Computed values

When SrTiH4 in R-3m is calculated with vdW-DF-cx, the ΔEf is -0.46 eV atom⁻¹.
When CuCsSe in Cmcm is calculated with DFT (PBEsol), the lowest Γ-point phonon frequency excluding acoustic modes (imaginary reported as negative) is 22.11 cm⁻¹.
When V2LiNaSe3S in C2/m is calculated with HSE06 hybrid DFT, the electron band mass is 0.57 mₑ.
When NiMo5Ir2 in P-4m2 is calculated with MS1, the N(E) within ~0.2 eV of EF is 0.972 states/eV per atom.
When H3Se2 in P1 (pressure: 3 GPa) is calculated with HSE06+D3, the electron band mass is 0.34 mₑ.
We ran MS1 on Al2NbW3N2 in P3m1 and found that its V/N is 13.0 Å^3/atom.
We ran r2SCAN meta-GGA on K3BP2 in C2/c and found that its V/N is 29.0 Å^3/atom. In experiments on K3BP2 (C2/c), the volume is 29.20 Å³/atom (diffraction).
We ran rev-vdW-DF2 on a two-dimensional crystal of TaS2 and found that its lowest Γ-point phonon frequency excluding acoustic modes (imaginary reported as negative) is 221.0 cm⁻¹.